Computed values

compound	space group	system	functional	volume [Å³/atom]	observed
orthorhombic Al12WTa3	Immm, no. 71	+1% equibiaxial strain in (001)	EAM (force field)	17.0	-
tetragonal Bi2SnSe2Te2	I-4m2, no. 119	-	PET-OMat-S (machine-learned potential)	32.3	-
Pd9AuSn2	P4/mmm	-	hybrid DFT (HSE06)	15.9	-
Hf3ZrBi2P2	P3m1	-	AM05	21.0	-
tetragonal Cd5SeTe4	I-4, no. 82	-	PET-MAD-S 1.6 (machine-learned potential)	33.9	-
orthorhombic C5H5NO3	Pnma, no. 62	under 4 GPa pressure	rVV10	8.3	C5H5NO3 (Pnma) at ambient pressure: volume = 10.29 Å³/atom (293 K, diffraction)
chalcopyrite CuGaS2	I-42d	-3.6% biaxial strain in the (110) plane	DFT (LDA)	17.3	unstrained CuGaS2 (I-42d): volume = 18.75 Å³/atom (diffraction)
MnAl12	Im-3	-0.75% biaxial strain in the (001) plane	DFT (r2SCAN)	15.4	-
tetragonal AgAuLa	I4mm, no. 107	-	DFT (r2SCAN)	24.0	-
AgZnIn2	R-3m	-1.2% biaxial strain in the (0001) plane	PET-OMAD-S (machine-learned potential)	19.8	-
rock-salt GaTe	Fm-3m, no. 225	ε_[001] = -0.75%, uniaxial	hybrid DFT (HSE06)	25.2	unstrained GaTe (C2/m): volume = 29.94 Å³/atom (diffraction)
rhombohedral AlLuH6	R-3m, no. 166	under 6 GPa pressure	hybrid DFT (HSE06)	7.6	-
tetragonal Mg4SrBa3	P4/mmm, no. 123	-	DFT (r2SCAN)	40.5	-
tetragonal MoNb7	I4/mmm, no. 139	-	optB86b-vdW	17.6	-
hexagonal Al3Co2W3	P-62m, no. 189	-	HISS	14.0	-
monoclinic Mn2Ti7	C2/m, no. 12	+1.6% equibiaxial strain in (001)	SevenNet-l3i5 (machine-learned potential)	15.4	-